Calculated properties

Lu5Sn3 [P63/mcm] / r²SCAN0 / lattice parameter a 8.728 angstrom / lattice parameter c 6.386 angstrom
half-Heusler TiNiSn / HSE06 / atomic volume 17 A^3/atom [experimental value: volume = 17.47 Å³/atom (diffraction)]